Computed values

compound & space group & system & experimental value & method & volume [Å³ per atom] \\
\hline
HfRhGe & P-62m & +1.5% biaxial strain in the (10-10) plane & - & DFT-PBEsol & 16.3 \\
ordered Na$_{0.5}$Li$_{0.5}$Se & P3m1, trigonal & P3m1-ordered, unlike-pair fraction 50% & - & PET-OMat-S (machine-learned potential) & 23.0 \\
La$_2$AgGa & P4/mmm, tetragonal & 6 GPa & - & MACE-MPA-0 (machine-learned potential) & 24.7 \\
Ti$_3$V$_3$Al$_2$C$_4$ & P$\bar{3}$m1, trigonal & - & - & DFT (LDA) & 11.3 \\
CuIn$_2$SnO$_6$ & P$\bar{6}$m2, hexagonal & biaxial ε$_∥$ = +1%, (0001) plane & - & DFT (r2SCAN) & 12.7 \\
Pb$_2$ZrNbO$_6$ & R3m, rhombohedral & - & - & DFT-PBE & 14.2 \\
AgNbO3 & R-3 & - & AgNbO3 (Pbcm): volume 12.15 Å³/atom (292 K, diffraction) & MACE-MPA-0 (machine-learned potential) & 14.3 \\
Co6BGe4 & P63/mmc & - & - & DFT-PBE & 12.6 \\
lead zirconate titanate 50/50 & P4mm, tetragonal & - & - & DFT (r2SCAN) & 13.7 \\
MgHgSeTe & R3m, rhombohedral & - & - & PBE+D3(BJ) & 30.1 \\
AuBiH$_4$ & Cmmm, orthorhombic & 3 GPa & - & optB88-vdW & 12.6 \\
BaCa$_2$V$_2$O$_7$ & Cmcm, orthorhombic & - & - & PBE+U & 12.8 \\
carbon dioxide & P6$_4$22, hexagonal & - & CO2 (Pa-3): volume 14.82 Å³/atom (150 K, diffraction) & SevenNet-l3i5 (machine-learned potential) & 8.4 \\
ordered MoS$_{1.5}$Se$_{0.5}$ & P3m1, trigonal & - & - & PBE+rVV10L & 18.8 \\
ordered Sn$_{0.5}$Ge$_{0.5}$ & F$\bar{4}$3m, cubic & - & - & DFT (r2SCAN) & 28.8 \\
CoFe & Pm$\bar{3}$m, cubic & +2% strain applied along the [111] axis & unstrained CoFe (Pm-3m): volume 11.66 Å³/atom (diffraction) & DFT-PBEsol & 11.1 \\